First-principles data

| Compound | Space group | Case | Functional | Remark | Result | experiment |
|---|---|---|---|---|---|---|
| rhombohedral Be3Zn2S3Se2 | R3m, #160 | - | hybrid DFT (HSE06) | doubtful: it includes the strain energy of another functional's geometry | E_f -0.93 eV per atom | - |
| W4S2TeSe5 | Cm | - | optB88-vdW | - | atomic volume 21.4 Å^3/atom | - |
| TaAu | Pmmn | - | optB88-vdW | doubtful: it includes the strain energy of another functional's geometry | E_f -0.06 eV per atom | - |
| monoclinic KH2N | Cm, #8 | - | DFT-PBEsol | - | atomic volume 13.2 Å^3/atom | KH2N (P21/m): volume = 13.86 Å³/atom (diffraction) |
| rhombohedral ordered In0.5Al0.5P0.25As0.75 | R3m, #160 | - | GAM | - | atomic volume 26.2 Å^3/atom | - |
| monoclinic AgAlSSe | Pm, #6 | - | HSE06+D3(BJ) | - | electron effective mass 0.28 m₀ | - |
| hexagonal ordered Si0.5Ge0.5 | P63mc, #186 | - | GFN1-xTB (tight binding) | - | lowest zone-center optical phonon frequency (negative if imaginary) 34.87 1/cm | - |
| orthorhombic GaAlNSb | Pmc21, #26 | - | DFT (r2SCAN) | - | density of electronic states g(E) within roughly 0.2 eV on either side of the Fermi level 0.171 states/eV per atom | - |
| monoclinic Sc2InYN4 | P2/m, #10 | - | DFT (r2SCAN) | - | compression modulus 191 GPa | - |
| trigonal TiSTe | P-3m1, #164 | (0001) biaxial strain, ε = -4.5% | rVV10 | - | lowest zone-center optical phonon frequency (negative if imaginary) 31.52 1/cm | - |
| orthorhombic ordered Ba0.5Sr0.5Ag2 | Immm, #71 | - | DFT-PBEsol | - | density of electronic states g(E) within roughly 0.2 eV on either side of the Fermi level 0.369 states/eV per atom; Voigt–Reuss–Hill shear modulus 17.71 GPa; VRH-averaged elastic modulus E 46.49 GPa; VRH Poisson's ratio 0.312; longitudinal wave speed c_L in a polycrystal 3.102 km/s; isotropic aggregate V_S 1.621 km/s | - |
| tetragonal LuHfTaO6 | P42nm, #102 | - | HSE06+BSE | doubtful | lowest direct exciton binding energy 0.586 eV; refractive index at 589 nm including excitonic effects 2.202 | - |
| FeSi2 | P42/mnm | - | hybrid DFT (HSE06) | - | E_f 0.18 eV per atom | FeSi2 (β-lebeauite, Cmce): formation enthalpy = -19.4 kcal/mol (298 K) |
| tetragonal La2Pd2O5 | P42/m, #84 | shear strain of +3% between the [001] and [110] directions | DFT-PBEsol | - | elastic strain energy 1.982 meV/atom; shear stress 1.541 GPa | - |
| trigonal Sc2AlF9 | P-3m1, #164 | (0001) biaxial strain, ε = -2.4% | DFT (r2SCAN) | - | elastic strain energy 6.376 meV/atom; average in-plane stress (σ_xx + σ_yy)/2 (tensile > 0) -2.922 GPa | - |
| rhombohedral Ag2SnTeO6 | R3, #146 | - | MACE-MPA-0 (machine-learned potential) | - | E_f -1.06 eV per atom | - |
| tetragonal Au2PdZn | P4/mmm, #123 | - | DFT (LDA) | - | atomic volume 15.0 Å^3/atom | - |
| monoclinic ordered Cd0.25Hg0.5Zn0.25Te0.5S0.5 | Cm, #8 | - | rev-vdW-DF2 | - | atomic volume 29.4 Å^3/atom | - |
| FeCuS | P4/nmm | - | DFT-PBEsol | - | atomic volume 12.6 Å^3/atom | - |
| rhombohedral KLi2Cu3P2 | R-3m, #166 | - | r2SCAN+rVV10 | doubtful: the gap is so narrow that the bands may be inverted | direction-averaged hole mass m_h (harmonic mean) 0.135 m₀ | - |
| tetragonal Hg2GeTe4 | I-4, #82 | - | SevenNet-l3i5 (machine-learned potential) | without LO-TO splitting | ω_max(Γ) 208 1/cm | - |
| tetragonal Sr2Ag2SeTeF2 | P4mm, #99 | - | AM05 | - | compression modulus 60 GPa | - |
| tetragonal B2NP | I-42d, #122 | +2% uniaxial deformation along [100] | r2SCAN-L | - | atomic volume 8.7 Å^3/atom | - |
| LiCuGa2Se4 | I-42m | - | OFR2 | - | atomic volume 21.8 Å^3/atom | - |